Computed values

1. Ti3O5(OH)2 [C2/m], on the r2SCAN+rVV10 structure: G0W0 and the Bethe-Salpeter equation, for the lowest exciton, which may be dark or indirect theoretical optical gap 3.91 eV; vs experimental value: Ti3O5(OH)2 (layered trititanate, C2/m): band gap 3.65 eV (nanostructure, UV-vis diffuse reflectance)
2. chalcopyrite InAgSe2 [I-42d], r2SCAN+rVV10 optimized structure: r²SCAN+rVV10 with independent particles and G0W0's gap, where absorption reaches 1 per μm theoretical optical gap 1.16 eV; vs experimental value: band gap 1.18 eV